Crystal	Space group	Case	Method	Result	measured
ordered PdTe₀.₅Se₀.₅S	-	sheet, +1% biaxial strain in its plane	PET-OMat-S (machine-learned potential)	E(ε) − E(0) 1.902 meV per atom; mean normal membrane stress (tension positive) 0.547 N/m	-
Fe₃Al	Pm-3m	at 12 GPa	DFT (PBE)	theoretical bandgap 0.00 eV	Fe3Al (Fm-3m) at ambient pressure: band gap = 0 eV (metallic, no gap)
alpha-NaOH	Cmcm	-4.5% uniaxial strain along [010], other dimensions held	DFT (PBE)	theoretical bandgap 3.02 eV	-
MnSiN₂	Pna2₁	+1% biaxial strain in the (010) plane	PBE0	theoretical bandgap 4.67 eV	unstrained MnSiN2 (Pna21): band gap = 3.5 eV (powder, diffuse reflectance)